Simulation summary

Q: What does r2SCAN meta-GGA give for Pd2MnSn [Fm-3m]?
A: The calculated density is 9.84 g/cm^3, the formation energy ΔEcp relative to the most competing phases is -5 meV/atom, the atomization energy per atom is 4.20 eV per atom and the total DOS at the Fermi energy is 0.38 per eV per atom.

Task: estimate the r2SCAN meta-GGA result for Li2HfN2 [P-3m1].
Answer: lattice thermal conductivity along the most conductive direction at 300 K (BTE, r2SCAN) 16.26 W/mK

Task: estimate the r²SCAN with independent particles and HSE06's gap, at long wavelengths result for Ba3Sc2F12 [P4/mbm] (gap: HSE06, wavelength: 589, thickness: 500).
Answer: static refractive index in the independent-particle approximation 1.546 and IPA birefringence Δn(0) in the static limit 0.007

Task: estimate the HSE06 hybrid DFT result for zabuyelite (Li2CO3).
Answer: calculated Eg 7.3 eV
Experimentally, it has an optical gap of 7.5 eV (roughly, between 7.1 and 7.6 eV by the onset's assumed shape, at 295 K, by reflection electron energy loss spectroscopy).

Q: What does anisotropic Eliashberg theory in r²SCAN give for Nb7Mo2 [Immm]?
A: The anisotropic Eliashberg Tc (r2SCAN, with any spin-orbit correction) is 11.1 K.

Q: What does r2SCAN meta-GGA give for Ti4N5 [I4/m]?
A: The enthalpy of formation is -1.7 eV per atom.

Task: estimate the HSE06 hybrid DFT result for Zn4OSe3 [P-43m].
Answer: total magnetic moment per atom 0.0 Bohr magnetons per atom

Q: What does r²SCAN+DMFT at 600 K with no U on the anions give for CaTi2N3 [Immm]?
A: The DMFT-calculated visible light transmission (VLT) through a 10 nm metal layer is 63 %, the DMFT solar absorptance of a flat surface is 68.2 %, the DMFT reflectance at 5000 nm is 90 % and the paramagnetic gap from the DMFT optics calculation is 0.0 eV.

Task: estimate the rev-vdW-DF2 result for HgSbP [R3m].
Answer: total magnetic moment per atom 0.0 Bohr magnetons per atom

Task: estimate the HSE06 hybrid DFT result for Ca2InSbN4 [Pmn21].
Answer: largest principal value of the lattice thermal conductivity tensor at 300 K (HSE06, phonon BTE) 23.37 W/mK

Task: estimate the r²SCAN+rVV10 result for InAlSeS2 [Cmc21].
Answer: mean free path above which phonons carry half of the heat at 300 K (Boltzmann transport, r²SCAN) 70.5 nm

Q: What does r2SCAN meta-GGA give for Au2InGaO4 [P-3m1] (temperature: 600, carriers: holes, doping: 19)?
A: The relative contribution of polar optical phonons to hole scattering in the pure crystal at 600 K is 85 %, the inverse hole lifetime due to polar phonons in the impurity-free crystal at 600 K is 147.3 per ps, the valence-band deformation potential is 4.3 eV, the high-frequency dielectric constant ε∞ used in the AMSET calculation is 6.5 and the static dielectric constant εs (AMSET input) is 10.9.

Q: What does r²SCAN, harmonic give for La4As3S [Cmmm] (element: S)?
A: The r2SCAN rms vibrational amplitude of S per Cartesian direction at 298 K is 0.091 Å.

Task: estimate the r2SCAN meta-GGA result for ZnInAsS [R3m].
Answer: enthalpy of formation -0.6 eV per atom

Q: What does Boltzmann equation in r²SCAN+U, with Ti's mass set to 150 give for Ti2V4O9 [P-3c1] (temperature: 300, grain: 50, mass of: Ti, mass: 150.0) (remark: without scattering by spins)?
A: The average lattice thermal conductivity at 300 K (BTE, r2SCAN+U) with the atomic mass of one element changed is 11.63 W/mK, the κL along the highest-κL direction with one element's mass modified (BTE, r²SCAN+U, 300 K) is 11.69 W/mK, the lattice thermal conductivity along the least conductive direction at 300 K (BTE, r2SCAN+U, atomic mass of one element modified) is 11.50 W/mK, the lattice thermal conductivity anisotropy ratio κ_max/κ_min at 300 K (BTE, r2SCAN+U, one element's mass changed) is 1.02, the average κL without isotope scattering at 300 K (r2SCAN+U BTE, one element's mass changed) is 11.85 W/mK and the lattice thermal conductivity along the a axis at 300 K from the Boltzmann transport equation using r²SCAN+U, with the mass of one element altered is 11.69 W/mK.

Q: What does Boltzmann equation in r²SCAN+rVV10, with Ag's mass set to 63.5 give for Ag2In2Te3S [C2] (temperature: 300, mass of: Ag, mass: 63.5)?
A: The relative coherence contribution to the lattice thermal conductivity at 300 K (BTE, r2SCAN, one element's mass changed) is 10.16 %, the 4-phonon to total scattering rate ratio τ_4ph⁻¹/τ_tot⁻¹ for heat-carrying modes with one element's mass rescaled (phonon BTE, r2SCAN, 300 K) is 29.7 %, the mean free path above which phonons carry half of the heat at 300 K (Boltzmann transport equation, r²SCAN, altered mass for one element) is 21.5 nm, the lattice thermal conductivity along the a axis at 300 K from the Boltzmann transport equation in r2SCAN with the atomic mass of one element changed is 1.05 W/mK, the b-axis lattice thermal conductivity at 300 K (BTE, r2SCAN) with the atomic mass of one element changed is 1.11 W/mK and the κL along c at 300 K (r2SCAN BTE, mass of one atomic species changed) is 0.95 W/mK.